Computed values

| compound | space group | theory | remark | result | measured |
|---|---|---|---|---|---|
| Ba2ZrSnO6 | Fm-3m | PBEsol | - | highest Gamma-point phonon wavenumber of the calculated cell 771.5 cm^-1 | - |
| YSF | P6̄m2, hexagonal | PBEsol | - | highest Gamma-point phonon wavenumber of the calculated cell 394.7 cm^-1 | - |
| VCr₃S₆ | R3̄, rhombohedral | GAM | not the ground state | highest Gamma-point phonon wavenumber of the calculated cell 302.7 cm^-1; largest local spin magnetic moment μ_spin 3.314 μ_B | - |
| layered LiCrO₂ | R3̄m, rhombohedral | r²SCAN | - | highest Gamma-point phonon wavenumber of the calculated cell 586.3 cm^-1; largest local spin magnetic moment μ_spin 2.587 μ_B | ordered moment 2.68 μB (for Cr, neutron diffraction) |
| LaScO₄ | Cm, monoclinic | r²SCAN | - | highest Gamma-point phonon wavenumber of the calculated cell 829.1 cm^-1 | - |
| Ca₂Cd₃Se₄Te | Cm, monoclinic | PBEsol | - | highest Gamma-point phonon wavenumber of the calculated cell 202.0 cm^-1; mh* (harmonic average over directions) 0.506 mₑ | - |
| La3MnN | P4/mmm | r²SCAN | doubtful | highest Gamma-point phonon wavenumber of the calculated cell 331.4 cm^-1 | - |
| K2Na2MgZn3P4 | Fmm2 | r²SCAN | - | highest Gamma-point phonon wavenumber of the calculated cell 342.0 cm^-1; ΔE_mix vs. P4mm KNaMg₂P₂ and P4mm KNaZn₂P₂ -0.614 meV per atom | - |
| Ba₂Pd₂Ag | C2/m, monoclinic | PET-OMAD-S (machine-learned potential) | - | highest Gamma-point phonon wavenumber of the calculated cell 150.5 cm^-1 | - |
| Li₄S₃OH₄ | Pm, monoclinic | PBE0 | - | highest Gamma-point phonon wavenumber of the calculated cell 3778 cm^-1 | - |
| ZnSiP2 | P-4m2 | PET-MAD-S 1.6+D3(BJ) (machine-learned potential) | - | highest Gamma-point phonon wavenumber of the calculated cell 495.1 cm^-1 | - |
| InSb3STe2Se3 | Cm | rVV10 | - | highest Gamma-point phonon wavenumber of the calculated cell 191.0 cm^-1; ΔE_mix vs. Cm InSb₃STe₅ and Cm InSb₃SSe₅ -1.779 meV per atom | - |